Task: estimate the hybrid DFT (HSE06) result for orthorhombic RbGdZnO3 (Cmcm, #63).
Answer: calculated band gap 4.25 eV

Q: What does DFT (r2SCAN) give for the WC-type NbN(20-21) surface (P-6m2, #187)?
A: The surface energy is 2.95 J/m².

Q: What does DFT (r2SCAN) give for ScO2 (C2/m)?
A: The lattice thermal conductivity along a at 300 K by the Boltzmann equation in r2SCAN is 26.30 W/(m K), the lattice thermal conductivity along b at 300 K by the Boltzmann equation in r2SCAN is 24.48 W/(m K), the lattice thermal conductivity along c at 300 K by the Boltzmann equation in r2SCAN is 22.37 W/(m K), the free path beyond which half of the heat is carried at 300 K by the Boltzmann equation in r2SCAN is 26.9 nm, the mean lattice thermal conductivity with one isotope of each element at 300 K by the Boltzmann equation in r2SCAN is 24.40 W/(m K) and the share of the heat-carrying phonons' scattering that is by four-phonon collisions at 300 K by the Boltzmann equation in r2SCAN is 3.9 %.

Task: estimate the r²SCANh result for orthorhombic MgHg2Te3 (Imm2, #44).
Answer: calculated least direct gap 1.05 eV, calculated band gap with spin-orbit coupling 0.80 eV, density 6.47 g/cm³ and energy above competing phases 11 meV/atom

Q: What does an optimally tuned hybrid with spin-orbit coupling give for monoclinic Ag2TeO3 (P2_1/c, #14)?
A: The calculated band gap is 4.46 eV.

Task: estimate the Boltzmann equation in r²SCAN+rVV10, with Hg's mass set to 65.4 result for tetragonal HgBeTe2 (I-42d, #122) (temperature: 300, mass of: Hg, mass: 65.4).
Answer: share of the lattice thermal conductivity that is tunnelling between modes at 300 K by the Boltzmann equation in r2SCAN, with one element's mass changed 2.83 %, share of the heat-carrying phonons' scattering that is by four-phonon collisions at 300 K by the Boltzmann equation in r2SCAN, with one element's mass changed 23.0 %, free path beyond which half of the heat is carried at 300 K by the Boltzmann equation in r2SCAN, with one element's mass changed 63.0 nm, lattice thermal conductivity along a at 300 K by the Boltzmann equation in r2SCAN, with one element's mass changed 3.68 W/(m K), lattice thermal conductivity along b at 300 K by the Boltzmann equation in r2SCAN, with one element's mass changed 3.68 W/(m K) and lattice thermal conductivity along c at 300 K by the Boltzmann equation in r2SCAN, with one element's mass changed 3.00 W/(m K)

Task: estimate the DFT (r2SCAN) result for cubic Hf3SiO8 (P-43m, #215).
Answer: calculated least direct gap 4.85 eV

Q: What does Boltzmann equation in r²SCAN give for monoclinic Cu2ZnGeSeS3 (Cm, #8)?
A: The share of the lattice thermal conductivity that is tunnelling between modes at 300 K by the Boltzmann equation in r2SCAN is 1.76 %, the ratio of the best direction's lattice thermal conductivity to the worst's at 300 K by the Boltzmann equation in r2SCAN is 1.18, the lattice thermal conductivity in its worst direction at 300 K by the Boltzmann equation in r2SCAN is 6.72 W/(m K), the mean width of the phonons, as a share of their frequency, in r2SCAN at 300 K is 2.4 % and the mean lattice thermal conductivity at 300 K by the Boltzmann equation in r2SCAN is 7.19 W/(m K).

Q: What does DFT (r2SCAN) give for tetragonal La2MnPd9 (P4/mmm, #123)?
A: The formation energy is -0.64 eV per atom.

Task: estimate the r²SCAN, harmonic result for trigonal Mg6N3I2Br (P-3m1, #164).
Answer: lowest optical phonon at Γ (negative if imaginary) by r2SCAN 33 cm⁻¹, highest phonon at Γ without the LO shift by r2SCAN 528 cm⁻¹, lowest phonon among the waves that double the cell (negative if imaginary) by r2SCAN -59 cm⁻¹, most imaginary phonon (negative, or 0 if there is none) by r2SCAN -59 cm⁻¹ and top of the phonon spectrum by r2SCAN 528 cm⁻¹

Task: estimate the hybrid DFT (HSE06) result for orthorhombic LaTaO4.
Answer: calculated least direct gap 4.94 eV and calculated band gap with spin-orbit coupling 4.85 eV

Task: estimate the DFT (r2SCAN) result for orthorhombic YInS3 (Pnma, #62).
Answer: density 4.73 g/cm³, energy above competing phases 84 meV/atom and cohesive energy 4.58 eV/atom

Q: What does Boltzmann equation in r²SCAN+rVV10 give for rhombohedral WTe2 (R3m, #160) (remark: relaxed again to a volume 12% larger than its try's)?
A: The share of the lattice thermal conductivity that is tunnelling between modes at 300 K by the Boltzmann equation in r2SCAN is 0.07 %, the ratio of the best direction's lattice thermal conductivity to the worst's at 300 K by the Boltzmann equation in r2SCAN is 14.00, the lattice thermal conductivity in its worst direction at 300 K by the Boltzmann equation in r2SCAN is 1.95 W/(m K), the mean width of the phonons, as a share of their frequency, at 300 K by the Boltzmann equation in r2SCAN is 0.35 % and the mean lattice thermal conductivity at 300 K by the Boltzmann equation in r2SCAN is 18.87 W/(m K).

Q: What does r²SCAN+DMFT at 600 K with a fixed double counting give for hexagonal CrAs (P6_3/mmc, #194)?
A: The resistivity's change with a tenth of the assumed scattering rate is 4 %, the paramagnet's power factor at 600 K by DMFT is 0.3 μW/(cm K²) and the paramagnet's electronic thermal conductivity at 600 K by DMFT is 6.2 W/(m K).

Q: What does DD-RSH-CAM with spin-orbit coupling give for tetragonal ZnSb2O6 (P4_2/mnm, #136)?
A: The calculated excess of the least direct gap over the band gap by DD-RSH-CAM is 0.00 eV.

Task: estimate the PBEsol, with HSE06's band energies result for tetragonal HgBeS2 (I-42d, #122).
Answer: acoustic phonons' share of the holes' resistance, to the nearest 5% 10 %, momentum relaxation time of holes 13 fs, hole mobility along c, where the crystal is tetragonal, trigonal or hexagonal 24 cm²/(V s), hole mobility from full matrix elements, along the best axis 24 cm²/(V s), size of the Seebeck coefficient with 10¹⁸ holes per cm³, by that model 500 μV/K and holes' density-of-states mass on HSE06's bands 1.00 mₑ

Q: What does DFT (r2SCAN) give for the orthorhombic ThRhCd2(011) surface (Cmcm, #63)?
A: The surface energy is 1.27 J/m².

Task: estimate the r²SCAN+rVV10 result for the (100) surface of TlGaSe2 (I4/mcm).
Answer: surface energy 0.34 J/m²

Task: estimate the hybrid DFT (HSE06) result for tetragonal Ba2ThS6 (P4_2/nmc, #137).
Answer: calculated least direct gap 2.33 eV
Experimentally, it has a band gap of 2.46 eV (optical measurement).

Q: What does DFT (r2SCAN) give for GeSe2 (Fd-3m)?
A: The net magnetic moment is 0.00 μB per atom.

Task: estimate the hybrid DFT (HSE06) result for monoclinic ErAgW2O8 (C2/m, #12) (remark: without LO-TO splitting).
Answer: highest zone-center phonon frequency 961 cm⁻¹

Task: estimate the DFT (r2SCAN) result for the sodalite-type Cd4Al6O12Te(110) surface.
Answer: ionization potential 5.35 eV

Task: estimate the r²SCAN+rVV10 result for cubic ZnTe (temperature: 300).
Answer: lattice thermal conductivity in its best direction at 300 K by the Boltzmann equation in r2SCAN 20.58 W/(m K), mean lattice thermal conductivity with one isotope of each element at 300 K by the Boltzmann equation in r2SCAN 21.53 W/(m K), share of the heat-carrying phonons' scattering that is by four-phonon collisions at 300 K by the Boltzmann equation in r2SCAN 26.5 %, free path beyond which half of the heat is carried at 300 K by the Boltzmann equation in r2SCAN 446.8 nm, lattice thermal conductivity along a at 300 K by the Boltzmann equation in r2SCAN 20.58 W/(m K) and lattice thermal conductivity along b at 300 K by the Boltzmann equation in r2SCAN 20.58 W/(m K)
In the lab, it shows a thermal conductivity of 0.18 W/(cm K), or 18 W/(m K) (300 K, lattice part).

Q: What does hybrid DFT (HSE06) give for orthorhombic Rb2Te3 (Pnma, #62)?
A: The formation energy is -0.82 eV per atom.

Q: What does DFT (r2SCAN) give for orthorhombic Sr2GeN2 (Cmce, #64)?
A: The volume is 18.8 Å³ per atom.
In experiments on Sr2GeN2 (P42/mbc), the volume is 18.74 Å³/atom (diffraction).

Task: estimate the DFT (r2SCAN) result for the (112) surface of SrMg2Au (Cmcm).
Answer: surface energy 0.73 J/m²

Q: What does DFT-PBEsol give for the (001) surface of Sc5Se4S (I4/m)?
A: The surface energy is 0.52 J/m².

Task: estimate the r²SCAN, with independent particles result for orthorhombic CaTi2O4 (Cmcm, #63).
Answer: film's extinction coefficient k at 193 nm 0.91, film's refractive index n at 193 nm 2.30 and thickness for an optical density of 3 at 193 nm 115 nm

Q: What does r²SCAN+rVV10 give for tetragonal Sr2TaNb4O9 (P4/mmm, #123)?
A: The volume is 12.9 Å³ per atom.

Task: estimate the r²SCAN+rVV10 result for the tetragonal MnNi6As(100) surface (P4/mmm, #123).
Answer: surface energy 2.11 J/m²

Q: What does derived from AMSET without the carriers' screening of phonons (r²SCAN's bands fitted to HSE06's, with spin-orbit coupling), and from the phonons' Boltzmann equation (r²SCAN+rVV10) give for monoclinic Ag2In2SeS3 (C2, #5)?
A: The peak figure of merit with electrons at 600 K for the lattice scaled from 300 K is 0.64.

Q: What does DFT-PBEsol give for rock-salt YTe (Fm-3m) (wavelength: 800, thickness: 10)?
A: The least plasma energy over polarisations is 5.85 eV, the ratio of the second-greatest to the greatest of the three principal plasma energies is 1, the reflectance at 800 nm is 68 %, the plasmonic quality −ε1/ε2 at 800 nm is 1.55, the lightness L* is 52 and the redness a* is 23.